Simulation summary

Q: What does MACE-MPA-0 (machine-learned potential) give for SrB2ZrS3O3 (space group P1) (remark: without LO-TO splitting)?
A: The ω_max(Γ) is 1177 cm^-1.

Task: estimate the r²SCAN result for Li5NBr2 (space group Immm) (remark: without LO-TO splitting).
Answer: ω_max(Γ) 655 cm^-1

Task: estimate the GGA-PBEsol result for Cu3AsS4 (space group P-43m) (biaxial ε∥ = +0.8%, (001) plane) (remark: without LO-TO splitting).
Answer: ω_max(Γ) 328 cm^-1

Task: estimate the HSE result for VTaNbC3 (space group P-3m1) (remark: without LO-TO splitting).
Answer: ω_max(Γ) 708 cm^-1

Q: What does LDA give for gamma-TiAl (space group P4/mmm) (+1.2% shear deformation between [001] and [110]) (remark: without LO-TO splitting)?
A: The ω_max(Γ) is 321 cm^-1.

Task: estimate the GGA-PBEsol result for AlB2P3 (space group P3m1) (+1.5% uniaxial strain along [0001]) (remark: without LO-TO splitting).
Answer: ω_max(Γ) 731 cm^-1

Q: What does HSE give for Bi2O2S (space group Pnnm) (+1% axial strain along [001] at fixed cross-section) (remark: without LO-TO splitting)?
A: The ω_max(Γ) is 562 cm^-1.

Q: What does LDA give for Sr3NF3 (space group Pm-3m) (remark: without LO-TO splitting)?
A: The ω_max(Γ) is 284 cm^-1.

In the lab, TeO2 (P41212) shows a highest zone-centre phonon of 786 cm⁻¹ (at 85 K, by Raman scattering, on a single crystal).
Task: estimate the GGA-PBEsol result for paratellurite (TeO2) (+1.2% uniaxial strain parallel to [100]) (remark: without LO-TO splitting).
Answer: ω_max(Γ) 723 cm^-1

Task: estimate the r²SCAN result for AgBi3O6 (space group P2/m) (at the lattice parameters of CuBi3O6) (remark: without LO-TO splitting).
Answer: ω_max(Γ) 602 cm^-1

Task: estimate the GGA-PBEsol result for RbIBr2 (space group R-3m) (at the lattice parameters of CsIBr2) (remark: without LO-TO splitting).
Answer: ω_max(Γ) 169 cm^-1

Task: estimate the PET-OMAD-S (machine-learned potential) result for ZnTl2Se4 (space group P-42m) (remark: without LO-TO splitting).
Answer: ω_max(Γ) 204 cm^-1

Task: estimate the r²SCAN result for In2B2O4SeS (space group Cm) (remark: without LO-TO splitting).
Answer: ω_max(Γ) 1484 cm^-1

Q: What does PET-OMat-S (machine-learned potential) give for BaPt4Cd (space group F-43m) (remark: without LO-TO splitting)?
A: The ω_max(Γ) is 184 cm^-1.

Q: What does PET-OMat-S (machine-learned potential) give for Pd5Ge (space group C2/m) (at the lattice parameters of Cu5Ge) (remark: without LO-TO splitting)?
A: The ω_max(Γ) is 325 cm^-1.

Task: estimate the PET-OMat-S (machine-learned potential) result for Ti2MnFeRu4 (space group I4/mmm) (remark: without LO-TO splitting).
Answer: ω_max(Γ) 282 cm^-1